Compound  Symmetry  Case  Method  Remark  Work function Φ [eV]  experimental value
Ca2N  R-3m  (11-20) surface, 9.0 Å film  PBE+D3(BJ)  -  2.35  Ca2N (R-3m): work function = 2.6 eV (photoemission)
MnGa2S4  -  Bi_Mn in a sheet, 1/4 substitution  DFT (LDA)  doubtful  5.61  -
Au  Im-3m  (001) surface, 11.6 Å film  revPBE  -  4.79  Au (fcc, Fm-3m): work function = 5.47 eV (single crystal, (001) face)
PtGa  P213  (001) surface, 9.9 Å film  DFT-PBE  -  4.60  -